tetragonal SrPbZrSnO6 (#82) / MACE-MPA-0 (machine-learned potential) / lowest optical phonon at the zone centre (negative if imaginary) -85.14 cm⁻¹
InBi (P4/nmm), -1.2% uniaxial strain along [001] / PBEsol / mean Fermi velocity 6.673 10⁵ m/s / energy relative to the unstrained cell 0.521 meV/atom / uniaxial stress, positive in tension -0.239 GPa
tetragonal Ba3ZrHf2O9 (#123) / WC (remark: doubtful: it includes the strain energy of another functional's geometry) / formation energy -3.59 eV/atom
orthorhombic PbCaZr2O6 (#65) / PBE / bulk modulus 149 GPa
rhombohedral BiRuO3 (#161) / LDA / formation energy -1.41 eV/atom
Ni3Cu5 (P2/m), -0.75% biaxial strain in the (010) plane / PBE / longest distance from Ni to its first shell of neighbours 2.548 Å / strain normal to the (010) plane 0.741 %
stishovite (silicon(IV) oxide) / revPBE / formation energy -2.32 eV/atom [measured: formation enthalpy = -874.4 kJ/mol (stishovite, 298 K)]
TaMoS4, two-dimensional (2D) nanosheet, at the lattice parameters of TaMoSe4 / r2SCAN+rVV10 / work function 6.21 eV
trigonal ordered Cd0.5Mg0.5Te (#156), under biaxial strain of -0.8% in the (0001) plane / PBEsol / strain normal to the (0001) plane 0.678 %
orthorhombic LaTiSi2 (#31), +1% biaxial strain parallel to (001), zero out-of-plane strain / PBE / mean distance to the nearest neighbour 2.651 Å / shortest distance from La to its first shell of neighbours 2.990 Å / longest distance from La to its first shell of neighbours 3.222 Å
hexagonal TiV (#187) / r2SCAN / density of states within about 0.2 eV of the Fermi level 1.586 states/eV per atom / mean Fermi velocity 2.663 10⁵ m/s
cubic trimagnesium diphosphide (#224), under biaxial strain of +1.5% in the (111) plane / PBE / volume 22.3 Å³/atom [measured: unstrained Mg3P2 (Pn-3m): volume = 20.75 Å³/atom (diffraction)]